First-principles data

F6KNaU [No. 147] / r2SCAN+U / volume per atom: 14.5 Å3/atom
La2PtGe6 [C2/m] / r2SCAN meta-GGA / volume per atom: 21.7 Å3/atom
ordered Ba1.5Sr1.5Mg [No. 71] / r2SCAN meta-GGA / volume per atom: 50.5 Å3/atom
Cu4Sc3 [No. 139] / r2SCAN meta-GGA / volume per atom: 16.3 Å3/atom
AgCl4Fr5 [No. 139] / r2SCAN+rVV10 / volume per atom: 45.5 Å3/atom
As3Fe2S [No. 6] / r2SCAN meta-GGA / volume per atom: 15.0 Å3/atom
K3SrCd2Cl9 [P-3m1] / r2SCAN+rVV10 / volume per atom: 30.1 Å3/atom
C12H8IN3 [No. 2] / r2SCAN+rVV10 / volume per atom: 10.9 Å3/atom [expt.: volume 11.20 Å³/atom (123 K, diffraction)]
ordered CoGa0.75Al0.25 [No. 123] / r2SCAN meta-GGA / volume per atom: 11.5 Å3/atom
CaLa3Mg [No. 12] / r2SCAN meta-GGA / volume per atom: 35.9 Å3/atom
O3Pu [No. 221] / r2SCAN meta-GGA / volume per atom: 17.1 Å3/atom
HfZr2Fe9 [R-3m] / r2SCAN meta-GGA / volume per atom: 14.2 Å3/atom
AuGa3Y2 [No. 156] / r2SCAN meta-GGA / volume per atom: 20.7 Å3/atom
CLa3Tl [No. 221] / r2SCAN meta-GGA / volume per atom: 28.8 Å3/atom
Au5Ba8Sr [No. 12] / r2SCAN meta-GGA / volume per atom: 47.1 Å3/atom
AgCl8H2Ru [No. 2] / r2SCAN+rVV10 / volume per atom: 22.0 Å3/atom